hexagonal CaYPd4Ga2 [P-6m2], neutral vacant calcium site, supercell of 32 atoms by r²SCAN → mean outward shift of the defect site's first shell of neighbours -0.019 Å, largest shift of a host atom 0.156 Å
(010) orthorhombic ordered Cs0.2Rb0.8Br surface [Immm], 10.4 Å thin film by HSE → mean distance to the nearest neighbour 3.489 Å, distance between the film's outermost nuclei 7.209 Å, shortest distance between two atoms 3.436 Å
orthorhombic VOBr2 [Immm], isolated sheet, 2L by rVV10 → net magnetic moment 0.25 μB per atom
trigonal BaMnS2O8 [P321], neutral vacant oxygen site (4-fold site), supercell of 36 atoms by r2SCAN-L → net spin moment of the cell 15 μB, largest spin moment on one atom 4.580 μB
orthorhombic Ta8Pt [Fmmm] by EAM (force field) (remark: without LO-TO splitting) → highest zone-center phonon frequency 150 cm⁻¹
B20 CoGe by DFT-LDA → calculated band gap 0.00 eV [observed: band gap 0 eV (metallic, no gap)]
Pb2Cd6Se4TeS3 [Fmm2] by GGA-PBEsol → volume 30.0 Å³ per atom
triclinic WMo4Al [P-1] by EAM (force field) → bulk modulus 212 GPa
orthorhombic Ca2Zn4AlSn3 [C222] by GGA-PBEsol (remark: doubtful: it relaxed to a cell whose proportions differ from the given one's by over 8%) → volume 21.6 Å³ per atom
orthorhombic Hf3Nb3Pd4Al6 [Amm2] by GGA-PBEsol → formation energy -0.40 eV per atom
Ca2Sc3Se6 [C2/m] by DFT-LDA → calculated band gap 0.00 eV
rhombohedral BiFeO3 [R3c], beryllium at the bismuth position, 1 of 8 replaced by GGA-PBEsol → substitution energy -0.52 eV
(110) B2 AgCd surface, 9.4 Å thin film by r²SCAN (remark: doubtful: the cells may differ in a second way, such as a distortion that only some of them made, so their differences needn't come from the stated change) → work function 4.34 eV
rhombohedral ordered Hf0.25Zr0.75Se2 [R-3m], neutral native zirconium interstitial, 24-atom cell, μi = μi(pure element) by SOGGA (remark: doubtful: it includes the strain energy of another functional's geometry) → formation energy -2.14 eV
orthorhombic ordered PbS0.75Se0.25 [Cmmm] by DSH → calculated widest gap near the Fermi level 0.599 eV, calculated gap between filled and empty levels 0.599 eV
delafossite PdCoO2 [R-3m] by GGA-PBEsol → density of states within about 0.4 eV of the Fermi level 0.328 states/eV per atom